DFT results

GaAl6P7 (R3m, #160) by revPBE -> formation energy -0.6 eV per atom
inverse perovskite barium lithium hydride by GGA-PBEsol -> Poisson's ratio (Hill average) 0.115, longitudinal speed of sound in a polycrystal 4.973 km/s, transverse speed of sound in a polycrystal 3.280 km/s, elastic Debye temperature 464.7 K
tetragonal WSi2 (I4/mmm), +1% uniaxial strain along [001] by GGA-PBEsol -> lowest optical phonon at the zone centre (negative if imaginary) 261.6 cm⁻¹
zirconium(IV) silicate (F-43m, #216), at 5 GPa by B3LYP -> calculated band gap 6.7 eV; vs observed: ZrSiO4 (body-centred tetragonal, I41/amd) at ambient pressure: band gap = 6.5 eV (approximate experimental value)
boron nitride (Fmm2, #42), (010) in-plane biaxial strain of +3% by GFN1-xTB (tight binding) -> lowest optical phonon at the zone centre (negative if imaginary) 657.9 cm⁻¹
Be3ZnO4 (Amm2, #38), [010] axis strained uniaxially by +2.25% by r2SCAN meta-GGA -> hole mass (harmonic mean over directions) 1.367 m_e
ZrGe3O8 (Cmmm, #65) by HSE03 -> calculated smallest direct gap 3.786 eV
Nb (Im-3m), at 2 GPa by GGA-PBEsol -> volume 17 Å³ per atom; vs observed: Nb (Im-3m) at ambient pressure: volume = 18.56 Å³/atom (diffraction)
CdInAlO4 (R3m), +1.5% biaxial strain in the (0001) plane, other dimensions held by GGA-PBEsol -> electron effective mass 0.20 electron masses
SrHfCu10 (P6/mmm, #191), (10-10) in-plane biaxial strain of +0.75% by SevenNet-l3i5 (machine-learned potential) -> energy relative to the unstrained cell 0.813 meV/atom, mean in-plane stress, positive in tension 1.141 GPa
Ta2O5 (Pmm2), -0.8% biaxial strain in the (001) plane by DFT-LDA -> lattice constant a 3.783 Å, lattice constant b 7.185 Å, lattice constant c 6.191 Å, density 8.721 g/cm³, mean distance to the nearest neighbour 1.918 Å, shortest distance from Ta to its first shell of neighbours 1.905 Å; vs observed: unstrained Ta2O5 (phase not stated): density = 8.2 g/cm³ (given as specific gravity)
aluminum(III) oxide (Pna21, #33), strained +4.5% in shear between [001] and [010] by GGA-PBE -> electron effective mass 0.37 electron masses
ThSbS (P4/nmm, #129), in the ThSbSe lattice by r2SCAN meta-GGA -> lowest optical phonon at the zone centre (negative if imaginary) 51.69 cm⁻¹
Ti2NbVS8 (Pmmm), +1.5% shear strain between [010] and [100] by SCAN -> density of states within about 0.4 eV of the Fermi level 0.370 states/eV per atom, spin polarisation near the Fermi level 51.13 %, largest spin moment on one atom 1.428 μB
tantalum disulphide, free-standing 2D crystal, -0.75% in-plane biaxial strain by MS2 -> work function 6.0 eV
Ti4GeSi7 (C2), +2.4% shear strain between [001] and [010] by r2SCAN meta-GGA -> mean distance to the nearest neighbour 2.527 Å, shortest distance from Si to its first shell of neighbours 2.487 Å, longest distance from Si to its first shell of neighbours 3.272 Å
InAuS3 (C2/c, #15), (100) in-plane biaxial strain of +1.2% by GGA-PBE -> calculated smallest direct gap 0.660 eV
Si2N2O (Cmc21), -1.2% uniaxial strain along [100] by PET-MAD-S 1.6+D3(BJ) (machine-learned potential) -> energy relative to the unstrained cell 1.399 meV/atom, uniaxial stress, positive in tension -3.211 GPa
Sb3As5O12 (P1, #1) by SevenNet-0+D3(BJ) (machine-learned potential) -> volume 16 Å³ per atom
Ta2NbSi6 (C222, #21), (001) in-plane biaxial strain of +1% by r2SCAN meta-GGA (remark: doubtful: the average over energy may be far from the value at the Fermi level itself, and can even change the other way) -> density of states within about 0.2 eV of the Fermi level 0.335 states/eV per atom
Cd4Hg2STe5 (P3m1), -1% uniaxial strain along [0001] by GGA-PBE -> mean transverse strain 0.289 %
L12 Fe3Pt (Pm-3m) by GGA-PBEsol -> magnetic moment 2.1 μB per atom; vs observed: saturation moment per atom = 2.15 μB
Pb2SnTiO6 (Fm-3m, #225) by GGA-PBE -> formation energy -1.8 eV per atom
TiVW2N2 (C2221), -3% biaxial strain in the (001) plane by r2SCAN meta-GGA -> density of states within about 0.4 eV of the Fermi level 0.387 states/eV per atom, energy relative to the unstrained cell 39.91 meV/atom, mean in-plane stress, positive in tension -19.01 GPa
indium mononitride (F-43m, #216) by GFN1-xTB (tight binding) -> bulk modulus 78 GPa; vs observed: InN (wurtzite, P63mc): bulk modulus = 125 GPa (X-ray diffraction)
Ti3SiO4 (Imm2, #44) by GGA-PBEsol -> formation energy -2.2 eV per atom
GaAl2PAs2 (Imm2, #44), in the InAl2PAs2 lattice by GGA-PBE -> mean distance to the nearest neighbour 2.476 Å, mean distance from the Ga site to its 4 nearest neighbours 2.514 Å
Cu4GaVO8 (I-4m2, #119) by HSEsol -> largest spin moment on one atom 0.710 μB
GaBAs2 (P-4m2, #115) by optB88-vdW -> volume 19 Å³ per atom
TaNBr (Cmmm, #65) by CHGNet 0.3.0 (machine-learned potential) (remark: doubtful: it relaxed to a cell whose proportions differ from the given one's by over 8%) -> volume 18 Å³ per atom
NbReS2Se2 (P3m1, #156) by PET-OMat-S (machine-learned potential) (remark: doubtful: it includes the strain energy of another functional's geometry) -> formation energy -0.5 eV per atom
hafnium germanate (Cmmm, #65) by GGA-PBE -> volume 11 Å³ per atom; vs observed: HfGeO4 (I41/a): volume = 10.34 Å³/atom (diffraction)